Calculated properties

| Crystal | Symmetry | Case | measured | Theory | Calculated bandgap [eV] |
|---|---|---|---|---|---|
| Co1 K1 O2 | I-4 | -1.5% biaxial strain in the (001) plane | - | PBEsol+U | 1.16 |
| Ga1 Si1 | P6_3/mmc | - | - | PW91 | 0.00 |
| HgF2 | P42/mnm | - | - | HSE06@PBE | 3.20 |
| TiNiSi-type LaPtSn | Pnma | - | - | GGA-PBE | 0.00 |
| Ge4S2SeTe | Pm | +2% biaxial strain in the (001) plane, other dimensions held | - | HSE06@PBE | 1.27 |
| Al1 As1 Ga1 Sb1 | P3m1 | - | - | DFT-LDA | 0.28 |
| C1 Ca2 Si3 | R32 | - | - | GGA-PBE | 0.00 |
| Al2 Ga1 N3 | P3m1 | - | Al2 Ga1 N3 (alloy, P63mc): band gap 4.87 eV (film, optical transmittance and reflectance) | r2SCAN0 | 5.34 |